TiMnSe4 (space group P2/m, #10) was studied in vdW-DF, where its net spin moment equals 0.46 μ_B/atom. BaTiO3 (space group Amm2, #38) was studied in vdW-DF-C09, where its V/N equals 12.8 A^3/atom. As measured, it has a volume of 12.85 Å³/atom (diffraction). Pb2FeTaO6 (space group Pmm2, #25) was studied in DFT-r2SCAN (remark: not the ground state), where its formation energy per atom equals -2.05 eV atom⁻¹. Within PET-OMat-S (machine-learned potential), Ti5Ir4Al (space group P4/mmm, #123) (remark: without LO-TO splitting) is found to have a highest Γ-point phonon frequency of 316 1/cm. Within TASK, AsCl5 (space group C2/m) (at 2 GPa) is found to have an electron effective mass m* of 0.60 m0. Ru2Ir9Co (space group P4/mmm) (-2.4% biaxial strain in the (001) plane) was studied in DFT-PBEsol, where its electronic DOS in a window of about ±0.4 eV centered on the Fermi energy equals 0.949 states/eV per atom, its degree of spin polarisation around EF equals -1.08 %, its E_strain equals 36.19 meV per atom and its mean in-plane stress σ∥ (positive = tensile) equals -18.16 GPa. alpha-KrF2 (space group I4/mmm, #139) was studied in r²SCAN+D3(BJ) (remark: without LO-TO splitting), where its highest Γ-point phonon frequency equals 501 1/cm. NbPt3 (space group Pm-3m, #221) (uniaxial strain ε = +0.75% along [001]) was studied in MACE-MPA-0 (machine-learned potential), where its E_strain equals 0.510 meV per atom and its longitudinal stress in uniaxial tension (+) or compression (−) equals 1.350 GPa.